Computed values

* rhombohedral AlAs₂B₄N₃ [R3m]: GFN1-xTB (tight binding) calculated band gap Eg 0.0 eV
* monoclinic Se₅Te₃W₄ [Cm], +3.6% uniaxial strain along [010]: rev-vdW-DF2 calculated band gap Eg 0.8 eV
* rhombohedral B₂InO₆Tl [R3̄], -3% biaxial strain in the (11-20) plane: GW (G₀W₀@PBE) calculated band gap Eg 3.4 eV
* tetragonal Ba₂FeO₆Ta [P4/mmm]: BLYP (remark: not the ground state) calculated band gap Eg 0.0 eV
* tetradymite-type Sb₂SeTe₂, +5.4% shear strain between [1-100] and [0001]: optB88-vdW (remark: doubtful: the gap is so narrow that the bands may be crossed or inverted) calculated band gap Eg 0.0 eV [expt.: unstrained Sb2SeTe2 (R-3m): band gap = 0.34 eV (296 K, optical transmission)]
* SrCu2SiSe4 [I222]: DFT-PBEsol (remark: doubtful: the gap is so narrow that the bands may be crossed or inverted) calculated band gap Eg 0.1 eV
* monoclinic Au₂CoCuSn₂ [C2/m]: DFT-PBEsol calculated band gap Eg 0.0 eV
* hexagonal MnP₂ [P6/mmm]: DFT-HSE06 (remark: not the ground state) calculated band gap Eg 0.0 eV
* tetragonal Mo₈Ta [I4/mmm], +0.5% biaxial strain in the (100) plane: DFT-PBEsol calculated band gap Eg 0.0 eV
* tetragonal AlMg₆Sn [P4/mmm], +0.5% biaxial strain in the (100) plane: r2SCAN+D3(BJ) calculated band gap Eg 0.0 eV
* tetragonal Pd₃Sb₄Sr₂Zr [P4̄m2]: optPBE-vdW calculated band gap Eg 0.0 eV
* LuScMn4C4 [F222], +3.6% biaxial strain in the (001) plane: DFT-HSE06 calculated band gap Eg 0.0 eV
* cubic CoGeMn₂ [F4̄3m]: DFT-HSE06 calculated band gap Eg 0.0 eV
* epsilon-MoO₃, +3% uniaxial strain along [100], other dimensions held: r2SCAN+rVV10 calculated band gap Eg 2.7 eV [expt.: unstrained MoO3 (Pnma): optical gap = 3.05 eV]
* Rb2SCl4Br2 [I4/mmm]: DFT-HSE06 calculated band gap Eg 2.6 eV
* SrPbGe2O6 [Fm-3m], +0.75% uniaxial strain along [111]: SCAN0 calculated band gap Eg 2.3 eV
* W2Cu5Pt7Au2 [I-42m]: optB88-vdW calculated band gap Eg 0.0 eV
* orthorhombic AlO₄Sb [Cmcm]: sX-LDA calculated band gap Eg 3.1 eV
* orthorhombic GeN₄SiZr [Imma], +1% biaxial strain in the (001) plane: DFT-HSE06 calculated band gap Eg 1.6 eV
* orthorhombic Al₆CuNi₂Pt₃ [Cmmm]: DFT-r2SCAN calculated band gap Eg 0.0 eV
* Al5PAs4 [R-3m], +3.6% uniaxial strain along [0001], other dimensions held: DFT-HSE06 calculated band gap Eg 0.0 eV
* trigonal AlS [P3̄m1]: r2SCAN+D3(BJ) calculated band gap Eg 1.7 eV
* tetragonal Ag₃Cu₂Y₆Zn [I4mm]: DFT-HSE06 calculated band gap Eg 0.0 eV
* rhombohedral Al₄AsBi₆In₃ [R3m], +0.8% uniaxial strain along [0001]: DFT-r2SCAN calculated band gap Eg 0.0 eV
* monoclinic AlGa₂O₆Sc [C2/m]: evGW@r2SCAN calculated band gap Eg 4.5 eV
* TaV3Pt4 [Pmm2]: DFT-r2SCAN calculated band gap Eg 0.0 eV
* tetragonal Ag₂LiSe₄Ta [I4̄], -1.5% uniaxial strain along [100]: DFT-HSE06 calculated band gap Eg 2.0 eV
* Ba2MnMoO6 [Fm-3m]: DFT-HSE06 (remark: doubtful: the result may owe much to the strain of another method's geometry) calculated band gap Eg 0.5 eV
* thiourea (CH₄N₂S) phase VI, at 6 GPa: rVV10 calculated band gap Eg 2.7 eV
* rhombohedral Al₂Ga₃In₂P₇ [R3m], -1.5% uniaxial strain along [1-100]: DFT-HSE06 calculated band gap Eg 1.7 eV
* beta-quartz GeO₂: GW (G₀W₀@HSE06) calculated band gap Eg 7.2 eV [expt.: GeO2 (amorphous): optical gap = 5.6 eV (absorption edge, fused glass)]
* KCuSe [P4/nmm]: PBEsol+SOC calculated band gap Eg 0.2 eV